DFT results

monoclinic Y2O2Te [C2/c, No. 15] was studied in HSE06, where its calculated least direct gap equals 2.75 eV, its density equals 5.80 g/cm³ and its energy above competing phases equals -105 meV/atom.
Within rev-vdW-DF2, trigonal Mg2Al2Se5 (magnesium aluminum selenide) [P-3m1, No. 164] is found to have a formation energy of -1.05 eV per atom.
The (001) surface of Li3Mg4Ni [P4/mmm] was studied in r2SCAN, where its surface energy equals 0.59 J/m².
Within r2SCAN, the (111) surface of Sr2RuTaO6 [C2/m] is found to have a work function of 4.23 eV.
A (0001)-oriented surface of trigonal Bi2Sn2Te5 (bismuth tin telluride) [P-3m1, No. 164] was studied in r2SCAN, where its ionization potential equals 5.08 eV.
cubic Cd4Al6O12Te [I-43m, No. 217] was studied in r2SCAN, where its share of the heat-carrying phonons' scattering that is by four-phonon collisions at 300 K by the Boltzmann equation in r2SCAN equals 7.0 %.
Within r2SCAN+U, tetragonal CaMg30FeO32 (calcium magnesium iron oxide) [P4/mmm, No. 123] is found to have a free path beyond which half of the heat is carried at 300 K by the Boltzmann equation in r2SCAN+U of 220.1 nm and a share of the heat-carrying phonons' scattering that is by four-phonon collisions at 300 K by the Boltzmann equation in r2SCAN+U of 3.2 %.
Pb4SnS5 [I4/mmm] was studied in HSE06, where its calculated band gap equals 0.44 eV. Experiment gives Pb0.8Sn0.2S (alloy, Pnma) a band gap of 1.22 eV (295 K, diffuse reflectance).